Calculated properties

When InSn (Pm-3m) is calculated with r²SCAN+rVV10, the volume is 26.5 Å³ per atom.
We ran PET-OMat-S (machine-learned potential) on HfTiZr6Pd4 (I4mm) and found that its volume is 19.6 Å³ per atom.
When ordered Ti0.5Zr0.5Cu (P4mm) is calculated with HSE06, the volume is 15.9 Å³ per atom.
We ran HISS on YNi2Si2 (I4/mmm) and found that its volume is 14.6 Å³ per atom. In the lab, YNi2Si2 (I4/mmm) shows a volume of 14.97 Å³/atom (diffraction).